Simulation summary

When Ga3P2As (space group Imm2, #44) (lattice parameters set to In3P2As values) is calculated with MACE-MPA-0 (machine-learned potential), the shear modulus (Hill average) is 28.28 GPa, the Young's modulus (Hill average) is 55.66 GPa, the Poisson's ratio (Hill average) is -0.016, the longitudinal speed of sound in a polycrystal is 4.004 km/s, the transverse speed of sound in a polycrystal is 2.853 km/s and the elastic Debye temperature is 304.5 K.
When KCl (NaCl type, Fm-3m) at ambient pressure is measured, the band gap is 8.5 eV. When potassium chloride (external pressure of 3 GPa) is calculated with GW (G0W0 from LDA), the calculated smallest direct gap is 8.100 eV.
When Sn3Pd5Au4 (space group P3m1, #156) (lattice parameters set to Au4Cu5Sn3 values) is calculated with PBEsol, the mean distance to the nearest neighbour is 2.722 Å and the mean distance from the Pd site to its 14 nearest neighbours is 2.946 Å.
Experiment gives ZrO2 (P42/nmc) a volume of 11.16 Å³/atom (diffraction). We ran r²SCAN+rVV10 on t-zirconia and found that its volume is 11.2 Å³ per atom.
In experiments on unstrained Se (trigonal, P3121), the hole mass is 1.4 m_e (density-of-states). We ran r²SCAN+D3(BJ) on gray selenium (Se) ((0001)-plane biaxial strain: +0.8%) and found that its hole mass (harmonic mean over directions) is 0.379 m_e, its energy relative to the unstrained cell is -0.227 meV/atom and its mean in-plane stress, positive in tension is 0.166 GPa.
We ran PBEsol on Cu2RhPt (space group C2/m, #12) and found that its volume is 13.0 Å³ per atom.
We ran PBE on Al3Ga3N5As (space group Cm, #8) ((001)-plane biaxial strain: +1%) and found that its volume is 13.0 Å³ per atom.
We ran Stillinger-Weber (force field) on ordered Cd0.25Zn0.75S0.25Se0.75 (space group R3m, #160) (+1% [1-100] uniaxial strain) and found that its energy relative to the unstrained cell is 0.664 meV/atom and its uniaxial stress, positive in tension is 0.925 GPa.
We ran LAK on LiSbTe2 (space group R-3m, #166) and found that its calculated smallest direct gap is 1.019 eV.
We ran PBE on ordered Ga0.5Al0.5Sb (space group Pmc21, #26) and found that its mean electron mass is 0.03 electron masses.
We ran PET-OMat-S (machine-learned potential) on Nb4TaN5 (space group I4/mmm) and found that its bulk modulus is 289 GPa.
We ran SevenNet-l3i5 (machine-learned potential) on InLi7O4 (space group C2/m) and found that its lowest optical phonon at the zone centre (negative if imaginary) is -100.8 cm⁻¹.
When ordered Ga0.5Al1.5O3 (space group R3, #146) is calculated with PBE, the shear modulus (Hill average) is 127.2 GPa, the Young's modulus (Hill average) is 320.4 GPa, the elastic constant C11 is 422.1 GPa, the elastic constant C12 is 153.7 GPa and the elastic constant C13 is 109.1 GPa.
When ordered Sc0.5In0.25Al0.25N (space group I-4m2, #119) is calculated with GW (G0W0 from PBEsol), the calculated band gap is 2.67 eV.
When SiWO5 (space group I4mm, #107) is calculated with CHGNet 0.3.0 (machine-learned potential), the lowest optical phonon at the zone centre (negative if imaginary) is -26.64 cm⁻¹.
When NbTaC (space group P3m1, #156) (P3m1 ordered phase, 50% dissimilar pairs) is calculated with r2SCAN, the calculated band gap is 0.00 eV.
We ran PBE on VTaCSi (space group R3m, #160) (remark: without LO-TO splitting) and found that its top optical phonon is 685 cm⁻¹.
We ran RPBE on NbFePb2O6 (space group P4/mmm, #123) and found that its net moment is 0.43 μB per atom.
We ran LDA on a sheet of chromium diselenide and found that its work function is 5.66 eV.
We ran WC on In3HfN4 (space group Pm-3m, #221) and found that its density of states within about 0.2 eV of the Fermi level is 0.259 states/eV per atom.
When delta′-niobium nitride (uniaxial strain ∥ [0001]: +2.4%, transverse dimensions constant) is calculated with PBEsol, the mean distance to the nearest neighbour is 2.214 Å, the shortest distance from N to its first shell of neighbours is 2.214 Å and the longest distance from N to its first shell of neighbours is 2.214 Å.
When a sheet of ordered W0.5Mo0.5O3 (biaxial in-plane strain ε = -1%) is calculated with r2SCAN (remark: doubtful), the ionization potential is 9.11 eV.
We ran PBE on AuNi7 (space group P4/mmm, #123) and found that its density of states within about 0.2 eV of the Fermi level is 1.739 states/eV per atom, its spin polarisation near the Fermi level is -79.97 % and its largest spin moment on one atom is 0.686 μB.
We ran PBEsol on fct PtCo (external pressure of 6 GPa) and found that its Drude plasma energy (along c) is 6.736 eV, its resistivity times mean free path, ρλ (mean over directions) is 5.583 10⁻¹⁶ Ω m², its resistivity times mean free path, ρλ (in the basal plane) is 5.208 10⁻¹⁶ Ω m² and its resistivity times mean free path, ρλ (along c) is 6.524 10⁻¹⁶ Ω m².
When ordered AlP0.5Sb0.5 (space group R-3m, #166) is calculated with SevenNet-l3i5 (machine-learned potential), the lowest optical phonon at the zone centre (negative if imaginary) is 69.39 cm⁻¹.
We ran PBEsol on Pb3Sb (space group Pmmm, #47) and found that its calculated band gap is 0.00 eV.
When A15 CoV3 is calculated with r2SCAN (remark: doubtful), the density of states within about 0.2 eV of the Fermi level is 0.629 states/eV per atom.
When ordered Ba0.5Ca0.5TiO3 (space group Fm-3m, #225) is calculated with B3LYP, the calculated smallest direct gap is 3.641 eV.
We ran PBEsol on a sheet of MoW2S6 (uniaxially strained in-plane by +0.8%, normal to a shortest lattice vector) and found that its lattice constant a is 3.138 Å, its lattice constant b is 16.46 Å, its mean distance to the nearest neighbour is 2.396 Å, its height between the outermost atoms is 3.128 Å, its shortest distance from S to its first shell of neighbours is 2.393 Å and its longest distance from S to its first shell of neighbours is 2.407 Å.
When RuAl2 (space group I4/mmm) (at 12 GPa) is calculated with revPBE, the volume is 13.4 Å³ per atom.
When ordered Sc0.5Al0.5N (space group C2/m, #12) is calculated with HSEsol, the calculated smallest direct gap is 2.293 eV.
When Cu4MgO5 (space group R3m, #160) is calculated with MACE-MPA-0 (machine-learned potential) (remark: without LO-TO splitting), the top optical phonon is 540 cm⁻¹.